Cr<sub>2</sub>O<sub>4</sub>Si [Fddd, orthorhombic] was studied in Boltzmann equation in r2SCAN+rVV10, where its mean width of the phonons, as a share of their frequency, in r2SCAN with dispersion forces at 300 K equals 1.2 %.
BaCaMgSb2 [Cmc21] was studied in r2SCAN+rVV10, where its formation energy equals -1.2 eV per atom.
Ba<sub>3</sub>In<sub>2</sub>O<sub>6</sub> [I4/mmm, tetragonal] was studied in Boltzmann equation in r2SCAN, where its share of the lattice thermal conductivity that is tunnelling between modes at 300 K by the Boltzmann equation in r2SCAN equals 15.31 %, its ratio of the best direction's lattice thermal conductivity to the worst's at 300 K by the Boltzmann equation in r2SCAN equals 1.38, its lattice thermal conductivity in its worst direction at 300 K by the Boltzmann equation in r2SCAN equals 1.89 W/(m K), its mean width of the phonons, as a share of their frequency, at 300 K by the Boltzmann equation in r2SCAN equals 5.58 % and its mean lattice thermal conductivity in r2SCAN at 300 K equals 2.4 W/(m K).
211 MAX phase AlCNb<sub>2</sub> was studied in phonons alone in r2SCAN, at 300 K, where its mean free path of electrons at 300 K in r2SCAN, with any correction for spin-orbit coupling equals 8.8 nm and its phonon-limited resistivity at 300 K equals 16.22 μΩ cm. In experiments on it, the resistivity is 29 μΩ cm (300 K).
AlB2-type B<sub>2</sub>Nb was studied in r2SCAN, where its bulk modulus equals 296 GPa.
ilmenite KO<sub>3</sub>Sb was studied in r2SCAN with the gap of HSE06, with independent particles, where its film's extinction coefficient k at 365 nm equals 0.00 and its film's refractive index n at 365 nm equals 1.80.
Within r2SCAN, Al<sub>2</sub>GaTi [P4/mmm, tetragonal] is found to have a bulk modulus of 115 GPa.
Tc2Al [I4/mmm] was studied in r2SCAN, where its calculated band gap equals 0.0 eV.
Within r2SCAN, Al<sub>8</sub>Cu<sub>4</sub>Th [I4/mmm, tetragonal] is found to have a net magnetic moment of 0.0 μB per atom.
KNa2AuO2 [Pnnm] was studied in a photodiode's simulation (drift-diffusion, with HSE06's gap and AMSET on r2SCAN's bands), where its photodiode bandwidth equals 0.18 GHz, its bandwidth-efficiency product equals 0.18 GHz, its saturation current density equals 9.1 A/cm² and its quantum efficiency at 248 nm equals 100 %.
Within r2SCAN+rVV10, AuBr2 [C2/m] is found to have a bulk modulus of 20 GPa.
Within r2SCAN+rVV10, As<sub>2</sub>S<sub>4</sub>Sr [P1, triclinic] is found to have a density of 3.41 g/cm³, an energy above competing phases of 63 meV/atom and a cohesive energy of 3.70 eV/atom.
Within r2SCAN+rVV10, LaRhTeO6 [P-31c] is found to have a formation energy of -2.0 eV per atom.
STe<sub>3</sub>Zn<sub>4</sub> [P-43m, cubic] was studied in r2SCAN, where its net magnetic moment equals 0.0 μB per atom.
scheelite-type KTcO4 [I41/a] was studied in r2SCAN, where its lattice thermal conductivity along a at 300 K by the Boltzmann equation in r2SCAN equals 0.91 W/(m K), its lattice thermal conductivity along b at 300 K by the Boltzmann equation in r2SCAN equals 0.91 W/(m K), its lattice thermal conductivity along c at 300 K by the Boltzmann equation in r2SCAN equals 0.89 W/(m K), its free path beyond which half of the heat is carried at 300 K by the Boltzmann equation in r2SCAN equals 6.7 nm, its mean lattice thermal conductivity with one isotope of each element at 300 K by the Boltzmann equation in r2SCAN equals 0.91 W/(m K) and its share of the heat-carrying phonons' scattering that is by four-phonon collisions at 300 K by the Boltzmann equation in r2SCAN equals 25.7 %.
Within HSE06, GaO<sub>3</sub>Pr [Pnma, orthorhombic] (remark: 4f moments left out) is found to have a net magnetic moment of 0.0 μB per atom.